Calculated properties

formula	space group	system	theory	remark	result	measured
GaCoRuTi	F-43m	-	DFT-r2SCAN	-	volume per atom 13.0 A^3/atom	-
Rh<sub>3</sub>IrYCa	R3m	-	DFT-HSE06	-	density of electronic states g(E) within roughly 0.2 eV on either side of the Fermi level 0.584 states/eV per atom	-
WTa2S5Te	P3m1	-	rVV10	-	mass per unit volume 7.495 g/cm^3; average nearest-neighbour interatomic distance 2.519 Å; cell length a 3.361 Å; lattice parameter c 18.88 Å; avg. NN distance at the Ta site (6 neighbors) 2.573 Å	-
wurtzite ZnSe	-	-	DFT-HSE06	-	computed band gap 2.49 eV	band gap = 2.8 eV (wurtzite, 300 K, direct)
Ti<sub>3</sub>W<sub>2</sub>Ta<sub>4</sub>	P-3m1	-	DFT-PBEsol	-	K<sub>0</sub> 196 GPa	-
Sr2CdO3	P-3m1	-	SevenNet-0 (machine-learned potential)	-	volume per atom 16.2 A^3/atom	-
InAg	Pmma	-	vdW-DF3-opt1	-	computed band gap 0.00 eV	-
Nb<sub>2</sub>O<sub>2</sub>IBr<sub>3</sub>	P1	-	mTASK	-	computed lowest direct band-gap energy E<sub>dir</sub> 1.612 eV	-
RbO2Cl	Cmcm	+1% biaxial strain in the (001) plane	DFT-r2SCAN	-	volume per atom 20.3 A^3/atom	-
CoTa<sub>2</sub>P	Amm2	-	vdW-DF-cx	-	density of electronic states g(E) within roughly 0.2 eV on either side of the Fermi level 0.907 states/eV per atom; average electron speed at the Fermi level 2.786 10⁵ m/s	-
TlY<sub>2</sub>RbS<sub>4</sub>	P-6m2	-	DFT-r2SCAN	-	frequency of the lowest Γ-point optical mode (negative values denote imaginary frequencies) 39.85 cm^-1	-
CdCu<sub>2</sub>SiS<sub>4</sub>	I-42m	-	PET-OMAD-S (machine-learned potential)	without LO-TO splitting	maximum zone-center phonon frequency (no LO-TO splitting) 504 cm^-1	-
CuNaSe	P-6m2	-	DFT-PBEsol	-	frequency of the lowest Γ-point optical mode (negative values denote imaginary frequencies) 101.5 cm^-1	-
ε1-Cu<sub>3</sub>Ge	-	ε_[001] = -0.5%, uniaxial	vdW-DF3-opt1	-	computed band gap 0.00 eV	-
V<sub>3</sub>B<sub>4</sub>	Immm	ε_[100] = -1%, uniaxial	DFT-r2SCAN	-	volume per atom 8.4 A^3/atom	unstrained V3B4 (Immm): volume = 8.62 Å³/atom (295 K, diffraction)
Hg2Cd2Se3Te	P-4m2	-	Stillinger-Weber (force field)	without LO-TO splitting	maximum zone-center phonon frequency (no LO-TO splitting) 250 cm^-1	-